Simulation summary

Calculations on SbB3N2P2 (P3m1) with r²SCAN yield a volume of 11.5 Å³/atom.
With PBEsol, we obtain for W2GaC (P63/mmc) a volume of 13.1 Å³/atom.
Calculations on Ba2TiO3H (Immm) with SevenNet-l3i5 (machine-learned potential) yield a volume of 15.9 Å³/atom.
Calculations on FeCo4Ni8 (C2/m) (at 4 gigapascals) with SevenNet-l3i5 (machine-learned potential) yield a volume of 10.6 Å³/atom.
With PBEsol, we obtain for perovskite SrBiO3 a volume of 15.4 Å³/atom. Experimentally, SrBiO3 (P21/c) has a volume of 15.38 Å³/atom (diffraction).
With r²SCAN, we obtain for AgGaSe2 (P42/m) a volume of 31.2 Å³/atom. Experiment gives AgGaSe2 (I-42d) a volume of 24.42 Å³/atom (diffraction).
With PBEsol, we obtain for In2SnGeTe4 (P-1) (P-1-ordered) a volume of 28.8 Å³/atom.
Calculations on C2Br3N (P21/c) (at 1.5 gigapascals) with r2SCAN+D3(BJ) yield a volume of 21.3 Å³/atom.
Calculations on ordered KBr0.5I0.5 (P4/mmm) with PET-OMat-S (machine-learned potential) yield a volume of 42.4 Å³/atom.
With r²SCAN, we obtain for Ba2SrO3 (Immm) (Immm order) a volume of 19.9 Å³/atom.
Calculations on TaNbTe (P4mm) with vdW-DF3-opt1 yield a volume of 21.4 Å³/atom.
Calculations on FeBiTe (P21/c) with r²SCAN yield a volume of 21.7 Å³/atom.
With EAM (force field), we obtain for Co5Au (Cmmm) a volume of 12.1 Å³/atom.
Calculations on CaPtGa6 (P4/mmm) (-1% biaxial strain in the (001) plane) with r²SCAN yield a volume of 18.7 Å³/atom.
With Stillinger-Weber (force field), we obtain for HgCdSeTe (Pmn21) a volume of 30.6 Å³/atom.
Calculations on N-Nb2O5 (-1.2% (001) biaxial strain) with r²SCAN yield a volume of 13.9 Å³/atom. When unstrained Nb2O5 (C2/c) is measured, the volume is 11.91 Å³/atom (diffraction).
Calculations on MnPt3 (P63/mmc) with PET-OMat-S (machine-learned potential) yield a volume of 15.2 Å³/atom. In experiments on MnPt3 (Pm-3m), the volume is 14.83 Å³/atom (diffraction).
With r²SCAN, we obtain for FeCo3Ni3 (I4mm) a volume of 10.8 Å³/atom.
With HSE06, we obtain for CsCaSbCl6 (P312) (-0.5% (0001) biaxial strain) a volume of 37.1 Å³/atom.
With vdW-DF3-opt1, we obtain for BeCaO2 (I-42d) (+1.5% (001) biaxial strain) a volume of 10.1 Å³/atom.
Calculations on In4N2PAs (Pmm2) (at 1.5 GPa) with r²SCAN yield a volume of 20.5 Å³/atom.
With PBEsol, we obtain for Zr2S3 (C2/m) a volume of 19.7 Å³/atom.
With LDA, we obtain for CsLi2Cl3 (P-4m2) a volume of 22.9 Å³/atom.
Calculations on BaCuO2 (Cmmm) (+1.6% uniaxial strain parallel to [010]) with PET-MAD-S 1.6 (machine-learned potential) yield a volume of 15.4 Å³/atom.
With PBEsol, we obtain for Ti4V2Ge5 (Ibam) a volume of 14.8 Å³/atom.
With OFR2, we obtain for ZrMnPd6 (P4/mmm) a volume of 15.1 Å³/atom.
Calculations on α-AgGaO2 (+0.75% (0001) biaxial strain) with TPSSh yield a volume of 12.2 Å³/atom. When unstrained AgGaO2 (Pna21) is measured, the volume is 13.59 Å³/atom (293 K, diffraction).
Calculations on RhNiZnGa (F-43m) (+2.4% biaxial strain in the (110) plane) with HSE06 yield a volume of 13.0 Å³/atom.
With AM05, we obtain for cubic perovskite SrTaO3 (+3% (110) biaxial strain) a volume of 13.4 Å³/atom.
With PBEsol, we obtain for Cs2Ag2ZrSe4 (C222) a volume of 30.5 Å³/atom.
With HSE06, we obtain for Sc2CoSiGe (C2/m) a volume of 16.2 Å³/atom.
With r²SCAN, we obtain for Sr2CaRuO6 (I4/m) (-0.8% (001) biaxial strain) a volume of 13.4 Å³/atom.